First-principles data

With PBEsol, we obtain for Fr2HgF2Cl2 (space group I4/mmm) a lowest ω_opt(Γ) (< 0 if imaginary) of 31.94 cm⁻¹.
Calculations on ZrHf2Se3S3 (space group Cm) with rev-vdW-DF2 yield a hole effective mass (harmonic mean over directions) of 0.540 m0, a Hill shear modulus of 25.03 GPa, a VRH-averaged elastic modulus E of 60.72 GPa, a highest Gamma-point phonon wavenumber of the calculated cell of 302.0 cm⁻¹, an alloy formation enthalpy from the P-31m parent compounds ZrHf2Se6 and ZrHf2S6 of 2.281 meV per atom and a Poisson's ratio (Voigt–Reuss–Hill average) of 0.213.
Calculations on Fe5Ni (space group P-1) with HSE06 yield a near-Fermi-level density of states (DOS, window half-width ≈ 0.4 eV) of 0.321 states/eV per atom, a spin polarisation near the Fermi level of -28.72 % and a largest local spin magnetic moment μ_spin of 3.125 Bohr magnetons.
Calculations on a neutral Se vacancy in In2Ga2SeTe3 (space group P3m1) (32-atom cell) with HSE06+D3(BJ) yield a theoretical maximum gap around the Fermi energy of 0.518 eV and a theoretical energy gap between occupied and unoccupied states of 0.518 eV.
Calculations on ordered Al1.25Ga0.75GeO5 (space group P1) with MACE-MPA-0 (machine-learned potential) yield a V/N of 12.1 Å³/atom.
Calculations on a neutral N vacancy in K2NaCoN6O12 (space group Fm-3) (44-atom cell) with r2SCAN yield a total spin magnetic moment of the cell of 1 Bohr magnetons and a largest local spin magnetic moment μ_spin of 0.375 Bohr magnetons.
Calculations on a neutral Se-on-Mo antisite in MoVS2Se2 (space group P-6m2) (24-atom cell) with r²SCAN+D3(BJ) yield a near-Fermi-level density of states (DOS, window half-width ≈ 0.4 eV) of 0.402 states/eV per atom, a spin polarisation near the Fermi level of -28.92 %, a total spin magnetic moment of the cell of 5.493 Bohr magnetons and a largest local spin magnetic moment μ_spin of 0.994 Bohr magnetons.
With LDA, we obtain for ordered SrTa0.5Nb0.5O3 (space group Fm-3m) a near-Fermi-level density of states (DOS, window half-width ≈ 0.4 eV) of 0.247 states/eV per atom.
With r2SCAN, we obtain for a (100)-oriented surface of Y3CBi (space group P4/mbm) (10.3 Å film) a surface energy σ of 1.01 J/m^2.
Calculations on a (010)-oriented surface of NdSBr (space group P21/c) (7.0 Å film) with PBEsol yield a net spin moment of 1.00 μB/atom.
Calculations on a (100)-oriented surface of ScPt2Zn (space group I-4m2) (7.6 Å film) with WC yield a work function Φ of 4.25 eV.
Calculations on a neutral Sn vacancy in Sr3Ru4Sn4 (space group I-42m) (33-atom cell, from the pure elements) with GAM (remark: doubtful: it includes the strain energy of another functional's geometry) yield a ΔEf of 2.27 eV.
Calculations on a P dopant on a C site (PC) (site 1 of 3) in Nb6C3N (space group R3) (1 in 12) with r²SCAN+SOC yield a near-Fermi-level density of states (DOS, window half-width ≈ 0.4 eV) of 0.414 states/eV per atom.
Calculations on LaScRhSi2 (space group I-4m2) with BLYP yield a near-Fermi-level density of states (DOS, window half-width ≈ 0.4 eV) of 0.451 states/eV per atom.
Calculations on ordered Hf0.5Zr0.5O2 (space group I41/a) with M06-SX yield an alloy formation enthalpy from the P42/nmc parent compounds HfO2 and ZrO2 of 0.363 meV per atom.
Calculations on ordered Pt2Ge0.2Si0.8 (space group C2/m) with r²SCAN+SOC yield a near-Fermi-level density of states (DOS, window half-width ≈ 0.4 eV) of 0.261 states/eV per atom.
Calculations on a neutral Pd vacancy (next to 8 Pd and 4 Y) in CaYPd6 (space group P4/mmm) (32-atom cell, from the pure elements) with PET-OMAD-S (machine-learned potential) yield a ΔEf of 1.41 eV.
Calculations on a neutral Zr vacancy defect (VZr) (11-fold site) in Zr5Zn2Sn (space group Fmmm) (32-atom cell) with HSEsol yield a near-Fermi-level density of states (DOS, window half-width ≈ 0.4 eV) of 0.943 states/eV per atom.
With PBEsol, we obtain for Ca2Au3Zn4Al (space group C222) a near-Fermi-level density of states (DOS, window half-width ≈ 0.4 eV) of 0.417 states/eV per atom.
With HSE06, we obtain for YTaN2O (space group Pmc21) a theoretical Eg^dir of 3.802 eV. Measurements on YTaN2O (alloy, Pnma) find a band gap of 2.1 eV (diffuse reflectance).
With PBEsol, we obtain for a (10-11) film of Cr8Ru5 (about 8 Å thick) a near-Fermi-level density of states (DOS, window half-width ≈ 0.2 eV) of 1.220 states/eV per atom.
Calculations on a neutral Ru vacancy in LaRu2Ga3 (space group P6/mmm) (36-atom cell) with TM yield a near-Fermi-level density of states (DOS, window half-width ≈ 0.4 eV) of 0.809 states/eV per atom.
With WC, we obtain for a (10-10) film of Sc3NiAl3Si2 (about 11 Å thick (on the ordered crystal's own axes)) a near-Fermi-level density of states (DOS, window half-width ≈ 0.2 eV) of 0.362 states/eV per atom.
With PET-OMat-S (machine-learned potential), we obtain for a (101)-oriented surface of BaHo2PdO5 (space group P4/mbm) (4.3 Å film) a surface energy σ of 1.04 J/m^2.
With HSE06, we obtain for a neutral Sc vacancy defect (VSc) (site 1 of 2) in Sc6Sb5Se (space group C2/m) (36-atom cell, from the pure elements) (remark: doubtful: it includes the strain energy of another functional's geometry) a ΔEf of 2.85 eV.
Calculations on B substituting for C in Sc2C (space group P-3m1) (1 in 9) with LDA yield a near-Fermi-level density of states (DOS, window half-width ≈ 0.4 eV) of 0.895 states/eV per atom.
With r²SCAN+rVV10, we obtain for ordered Hf0.75Zr0.25O2 (space group I-42m) a theoretical maximum gap around the Fermi energy of 5.025 eV and a theoretical energy gap between occupied and unoccupied states of 5.025 eV.
With rev-vdW-DF2, we obtain for a neutral Ge-on-Sn antisite (GeSn) (site 1 of 2) in ordered Sn0.25Ge0.75Se0.875Te0.125 (space group Pm) (32-atom cell, from the pure elements) (remark: doubtful: it includes the strain energy of another functional's geometry) a ΔEf of 0.25 eV.
With r2SCAN, we obtain for a neutral Sc-on-Y antisite (ScY) in ordered YSc1.5In0.5N3 (space group P2/m) (24-atom cell, from the pure elements) a ΔEf of -0.49 eV.
Calculations on a neutral Cu vacancy (site 4 of 4) in Au3Cu7 (space group P-1) (30-atom cell, Cu-rich) with r²SCAN+SOC (remark: doubtful: it includes the strain energy of another functional's geometry) yield a ΔEf of 0.75 eV.
Calculations on a (100)-oriented surface of BeZn4Se3Te2 (space group Imm2) (4.0 Å film) with MS-PBEl yield an IP of 5.35 eV.
Calculations on a Nb dopant on a Sn site (NbSn) in stannite Ag2ZnSnS4 (1 in 4) with r²SCAN+rVV10 yield a theoretical maximum gap around the Fermi energy of 0.546 eV and a theoretical energy gap between occupied and unoccupied states of 0.000 eV.